Calculated properties

In2GaAs2Sb (P-3m1, #164), under +3.38% shear between [0001] and [1-100]
functional: HSE06
calculated E_gap: 0.00 eV

InGa2P3 (P3m1), +1.6% biaxial strain in the (0001) plane, other dimensions held
functional: GLLB-SC
calculated E_gap: 1.61 eV

ReTiMoS6 (P3m1, #156)
functional: r²SCAN+rVV10
calculated E_gap: 0.00 eV

Ti2TaSi3 (Pmmm, #47)
functional: HSE12s
calculated E_gap: 0.00 eV

CuInSn (R-3m, #166)
functional: HSE03
calculated E_gap: 0.00 eV

Ba2Ag5BiSe6 (C2/m, #12)
functional: DD-RSH-CAM
calculated E_gap: 1.88 eV

Ba2CdTeO6 (R-3, #148), ε_biax = +3.6% in the (0001) plane, all other strains zero
functional: HSE06
calculated E_gap: 2.40 eV
experiment: unstrained Ba2CdTeO6 (I4/m): band gap 3.3 eV (powder, diffuse reflectance)

Al3B2As5 (Imm2), +3% biaxial strain in the (100) plane, other dimensions held
functional: PBE0
calculated E_gap: 1.99 eV

Cs2AuAs (Cmcm, #63), external pressure of 6 GPa
functional: r2SCAN
calculated E_gap: 0.75 eV

Hf3V2CN4 (P3m1), on the lattice of Nb3V2CN4
functional: HSE06
calculated E_gap: 0.00 eV

N (nitrogen) (P63/mmc, #194), uniaxial [11-20] strain of +4.5%
functional: r²SCAN+rVV10
calculated E_gap: 7.14 eV
experiment: N2 (Pa-3): optical gap 8.5 eV (film, 6 K, VUV absorption)

Cu2ZnSnS3Se (P1, #1)
functional: HSEsol
calculated E_gap: 1.27 eV

Y4TeSe3At4 (Cm, #8)
functional: rVV10
remark: doubtful: two programs disagree under rVV10
calculated E_gap: 1.57 eV

CuAg3 (P-6m2, #187)
functional: rSCAN
calculated E_gap: 0.00 eV

CaTiPt2Sn (I-4m2, #119)
functional: r²SCAN+SOC
calculated E_gap: 0.00 eV

KBaSeI (P4/mmm, #123)
functional: M06-2X
calculated E_gap: 5.11 eV

CsY2TlSe4 (P-6m2, #187)
functional: HSE06
calculated E_gap: 2.34 eV

ZrWSn2S8 (C2/m)
functional: HSE12s+SOC
calculated E_gap: 0.00 eV

Sn3WSSe7 (Pm, #6)
functional: HISS
calculated E_gap: 0.00 eV

HgSc2SeTe3 (P1, #1), constrained to the HgAl2SeTe3 lattice
functional: B1WC
calculated E_gap: 1.78 eV

HfSnPtSe5S (P1)
functional: HSE06
calculated E_gap: 1.53 eV

CdTl4P4S (R3m, #160), external pressure of 0.5 GPa
functional: HISS
calculated E_gap: 0.27 eV

CaCuTeF (P4/nmm, #129)
functional: vdW-DF3-opt2
calculated E_gap: 1.74 eV

Pd2AgB (R3m)
functional: HSE06
calculated E_gap: 0.00 eV